A neutral Pb vacancy (V_Pb) in monoclinic Ti4Pb2O9F2 (C2/m, no. 12) (supercell of 34 atoms) was studied in HISS (remark: doubtful), where its computed width of the largest electronic gap close to EF equals 2.713 eV. In experiments on undoped Ti4Pb2O9F2 (C2/m), the band gap is 3.0 eV (powder, UV-visible diffuse reflectance).
Within DFT-r2SCAN, the tetragonal PtTl2Cl5Br (100) surface (I4mm, no. 107) (6.9-Å-thick slab) is found to have a computed electronic band gap of 1.91 eV.
the trigonal WNbSi2C4 (11-20) surface (P3m1, no. 156) (4.7-Å-thick slab) was studied in HISS, where its average DOS within approximately ±0.2 eV of the Fermi level equals 0.132 states/eV per atom.
Within DFT-PBEsol, a neutral In vacancy (V_In) (site 1 of 3) in monoclinic Ga2In3N5 (Cm, no. 8) (supercell of 30 atoms) (remark: doubtful: the moment doesn't fit the electron count, so bands are partly filled on this k-mesh) is found to have a computed gap between the highest occupied and lowest unoccupied levels of 0.000 eV.